DFT results

* Ga₂C (P6₃/mmc): mBEEF (remark: doubtful: it includes the strain energy of another functional's geometry) formation energy 0.48 eV/atom
* Sc3SnO (Pm-3m): DFT-LDA density of states within about 0.2 eV of the Fermi level 0.909 states/eV per atom, shear modulus (Hill average) 46.52 GPa, Young's modulus (Hill average) 123.5 GPa, elastic constant C11 169.0 GPa, elastic constant C12 94.58 GPa, elastic constant C44 54.02 GPa
* AlOsMoLi (F4̄3m), -2.4% isotropic strain within the (001) plane: HSE computed band gap 0.00 eV
* HfTe₂ (P3̄m1), at 1 GPa: rVV10 (remark: without LO-TO splitting) highest zone-center phonon 173 cm-1
* S (C222₁), -1.5% isotropic strain within the (001) plane: rev-vdW-DF2 computed smallest direct gap 1.795 eV
* Ta3S2 (I4/mmm), on the lattice of V3S2: BEEF-vdW computed band gap 0.00 eV
* MoSi₂ (P4/mmm), at the lattice parameters of MoAl₂: r²SCAN density of states within about 0.2 eV of the Fermi level 0.581 states/eV per atom, Drude plasma energy (mean over directions) 7.452 eV, Drude plasma energy (in the basal plane) 7.616 eV, Drude plasma energy (along c) 7.111 eV, resistivity times mean free path, ρλ (mean over directions) 7.584 10⁻¹⁶ Ω m², resistivity times mean free path, ρλ (in the basal plane) 7.336 10⁻¹⁶ Ω m²
* Al₂GaInN₃Sb (Pm), at the lattice parameters of InGaAl₂N₃As: r²SCAN density of states within about 0.2 eV of the Fermi level 0.188 states/eV per atom
* ordered PbZnSe₀.₅S₀.₅Te (Pm): PET-MAD-S 1.6 (machine-learned potential) shear modulus (Hill average) 17.81 GPa, Young's modulus (Hill average) 46.02 GPa, Poisson's ratio (Hill average) 0.291, longitudinal speed of sound in a polycrystal 3.043 km/s, transverse speed of sound in a polycrystal 1.651 km/s, elastic Debye temperature 178.6 K
* ordered Mg₀.₂₅Hg₀.₇₅S (I4̄2m): MACE-MPA-0 (machine-learned potential) elastic constant C44 25.56 GPa, Poisson's ratio (Hill average) 0.351, longitudinal speed of sound in a polycrystal 3.451 km/s, transverse speed of sound in a polycrystal 1.653 km/s, elastic Debye temperature 186.6 K
* hcp Mg (P63/mmc), -1.2% uniaxial strain along [11-20]: GGA-PBEsol volume 22.4 Å³/atom [expt.: unstrained Mg (P63/mmc): volume 23.24 Å³/atom (diffraction)]
* MoZnAl2 (I-4m2): WC formation energy -0.27 eV/atom